First-principles data

- RbNaTeCl6 (P312), -2.4% uniaxial strain along [1-100]: r2SCAN+D3(BJ) volume 32 A^3/atom
- Al5P3Sb2 (R3m), -4.5% biaxial strain in the (10-10) plane: r2SCAN+D3(BJ) volume 22 A^3/atom
- La2ZnSn (Pmm2): r2SCAN (remark: doubtful: two programs disagree under PBEsol) volume 29 A^3/atom
- Y2HfO5 (Cmcm): PBEsol volume 15 A^3/atom
- Sr2MgGa7 (C222): PET-MAD-S 1.6 (machine-learned potential) volume 21 A^3/atom
- TaIrPtNi (Pmmm): LDA volume 14 A^3/atom
- AgCuGa2Te3S (Cm): HISS volume 26 A^3/atom
- WRu5Al4 (P4/mmm): BEEF-vdW volume 14 A^3/atom
- Sb4S5 (P2_1), at 3 GPa: rVV10 volume 26 A^3/atom
- MgCd2BeS4 (Pm): PET-MAD-S 1.6 (machine-learned potential) volume 22 A^3/atom
- Fr2AuScBr2Cl4 (I4/mmm): r2SCAN+SOC volume 33 A^3/atom
- ScZrN (P3m1): PET-OMAD-S (machine-learned potential) volume 16 A^3/atom
- In3Ga2As4Sb (R3m): r2SCAN volume 27 A^3/atom
- Ti2Ge (I4/mmm): MACE-MPA-0 (machine-learned potential) volume 16 A^3/atom
- Rb2NaAlH6 (Fm-3m): r2SCAN volume 14 A^3/atom
- NbMo3S2Se6 (P3m1): r2SCAN+D3(BJ) volume 20 A^3/atom
- Ti4MoAl (P4/mmm): r2SCAN volume 16 A^3/atom
- WSe3 (Pm-3m): r2SCAN+SOC volume 30 A^3/atom
- ZnSnTeO6 (P312): PBEsol volume 12 A^3/atom
- zinc-blende BP (F-43m), -2% biaxial strain in the (110) plane: PET-OMat-S (machine-learned potential) volume 11 A^3/atom [measured: unstrained BP (F-43m): volume 11.68 Å³/atom (diffraction)]
- InScAl3N5 (R3m), +2.4% uniaxial strain along [0001]: MACE-MPA-0 (machine-learned potential) volume 13 A^3/atom
- NaN3 (I4/mcm): r2SCAN+D3(BJ)-ATM volume 12 A^3/atom
- Be2Mg2Se3Te (R3m): N12 volume 23 A^3/atom
- Al3NPSb (P3m1): PET-MAD-S 1.6 (machine-learned potential) volume 19 A^3/atom
- Hg2Zn3S4Se (R3m): Stillinger-Weber (force field) volume 22 A^3/atom
- Ge4SnS3Se2 (Imm2): r2SCAN (remark: doubtful: it relaxed to a cell whose proportions differ from the given one's by over 8%) volume 23 A^3/atom
- HfPdCuSn2 (I-4m2): vdW-DF-cx volume 19 A^3/atom
- Cu2SnS3 (Imm2), +1% biaxial strain in the (001) plane: PBEsol volume 20 A^3/atom [measured: unstrained Cu2SnS3 (Cc): volume 20.11 Å³/atom (diffraction)]
- Ca2GeAl (Cmcm): LDA volume 22 A^3/atom
- FeCo2Ge (P4/mmm): AM05 volume 11 A^3/atom
- Pt3B2 (R-3c): PBEsol volume 12 A^3/atom
- Ca2GeO4 (Pbam): vdW-DF3-opt1 volume 12 A^3/atom [measured: Ca2GeO4 (Pnma): volume 14.46 Å³/atom (295 K, diffraction)]